Calculated properties

Al2Bi6Ca5 (120) surface (Pbam) by r2SCAN => γ_surf 0.41 J/m²
Ta2Co6B (Fm-3m) by r2SCAN (remark: the magnetic order is undecided) => largest atomic magnetic moment 0.60 μ_B, magnetic polarization J 0.00 T, abs(P(EF)) 0.00 %, energetic preference for ferromagnetism over the lowest-lying alternative ordering -4 meV per magnetic atom
OZn2Zr4 (C2/m) by phonons alone in r²SCAN, at 300 K => electron mean free path λ at 300 K (r2SCAN) 1.8 nm
NdGa3(BO3)4 (R32) by HSE06 (remark: 4f moments left out) => magnetic moment per atom 0.00 Bohr magnetons per atom
In2Te8Zn5 (C2), temperature: 900, bands: hse06, carriers: electrons, doping: 19 by strained cells' stresses (r²SCAN+rVV10) => longitudinal modulus CL as entered in AMSET 69 GPa
double perovskite tricalcium tellurate by r²SCAN with the gap of HSE06, with independent particles => thin-film extinction coefficient (k) at λ = 532 nm 0.00, film n at 532 nm 1.85
C3NTaZr3 (R3m) by r2SCAN => formation energy from the elements -1.21 eV atom⁻¹
Ca2CdP2 (Cmc21) by r²SCAN with independent particles and HSE06's gap => spread in the absorption edge across light polarizations 0.07 eV, high-frequency dielectric constant ε∞ in the independent-particle approximation 8.26
Au4O4Si (P42/n) by r2SCAN => bulk modulus B 90 GPa
Ca3LaNi2 (C2/m) by r2SCAN => largest atomic magnetic moment 0.11 μ_B, magnetic polarization J 0.00 T, abs(P(EF)) 4 %, energetic preference for ferromagnetism over the lowest-lying alternative ordering 8 meV per magnetic atom
potassium triniobate (P21/c), temperature: 300 by Boltzmann equation in the hybrid HSE06 => mean phonon thermal conductivity at 300 K from Boltzmann transport with the HSE06 hybrid functional 2.08 W m⁻¹ K⁻¹, lattice contribution to the thermal conductivity at 300 K, minimized over direction (Boltzmann equation, HSE06 hybrid functional) 1.23 W m⁻¹ K⁻¹, κL anisotropy (max/min) at 300 K from the HSE06 phonon BTE 2.48, mean frequency-normalised phonon linewidth at 300 K from HSE06 Boltzmann transport 2.86 %, HSE06 BTE fraction of phonon thermal conductivity arising from intermode tunneling at 300 K 32.75 %
CdI2-type titanium(IV) telluride by r2SCAN => theoretical bandgap 0.00 eV; vs experimental value: band gap 0 eV (metallic, no gap)